r²SCAN+rVV10 predicts that rubidium metatitanate [Cmce] has a bulk modulus of 38 GPa. r2SCAN gives RhIr7 [Fm-3m] a calculated band gap of 0.00 eV. r2SCAN gives the (010) surface of Y2Ti3O9 [Pnma] an ionization potential of 5.77 eV. PBEsol gives V2IrB2(221) surface [Pnnm] a work function of 4.93 eV. r2SCAN predicts that HfPd8 [I4/mmm] has a shear modulus of 60 GPa and a Young's modulus of 162 GPa. r2SCAN gives Ag8Zn4Sc3MoF28(011) surface [Pm] a surface energy of 0.50 J/m². r2SCAN gives Zr4CN [Imma] a volume of 16.9 Å³ per atom. r2SCAN predicts that zirconium ditelluride [Fd-3m] has a formation energy of -1.05 eV per atom. In experiments on ZrTe2 (P-3m1), the formation enthalpy is -294.1 kJ/mol (powder, 298.15 K, fluorine combustion calorimetry). r2SCAN gives the (1-12) surface of Ni2Pt3 [P-1] a work function of 5.22 eV. r2SCAN gives Rh2InTe(100) surface [P21/c] a surface energy of 0.93 J/m². r2SCAN gives Ni6SnTe2 [I4mm] a volume of 15.1 Å³ per atom. r²SCAN+rVV10 predicts that Sc2SnO [Pnma] has a volume of 19.2 Å³ per atom. r2SCAN gives TaCo2B2 [I4/mmm] a net magnetic moment of 0.00 μB per atom. r2SCAN gives the (01-12) surface of Sr3ZnTa2O9 [P-3m1] an ionization potential of 5.85 eV. HSE06 gives rock-salt magnesium selenide [Fm-3m] a calculated least direct gap of 3.54 eV, a density of 4.20 g/cm³ and an energy above competing phases of 16 meV/atom. As measured, it has a density of 4.21 g/cm³ (rock salt). As measured, MgSe (zincblende, F-43m) has a band gap of 4.0 eV. r2SCAN gives TaCo3Ga2 [P-3m1] a net magnetic moment of 0.34 μB per atom. the study of a defect in HSE06 (with r²SCAN's lattice and size correction) gives Ta on Ga's site in La4Ga2O9 [P21/c] a defect's donor level by HSE06, below the conduction-band bottom of 1.36 eV, a defect's acceptor level by HSE06, above the valence-band top of 4.48 eV and a defect's deepest level by HSE06, from the nearer band edge of 1.36 eV. HSE06 gives tetragonal Sr2ZnMoO6 a calculated band gap of 3.64 eV. As measured, it has a band gap of 2.7 eV (powder, diffuse reflectance). HSE06 gives double perovskite Ba2ZnMoO6 a calculated band gap of 3.74 eV. r²SCAN+rVV10 gives Sr3PbF8 [I4/mmm] a net magnetic moment of 0.00 μB per atom. r2SCAN predicts that MgTeO4 [P21/c] has a net magnetic moment of 0.00 μB per atom. r2SCAN gives TaNb4C4 [I4/m] (remark: with spin-orbit coupling) an energy above competing phases of 41 meV/atom. r2SCAN gives Mg2Ir5BeB2 [P4/mbm] a formation energy of -0.56 eV per atom. r²SCAN+rVV10 gives the (112) surface of ZnAlSbTe [Pmm2] a surface energy of 0.58 J/m².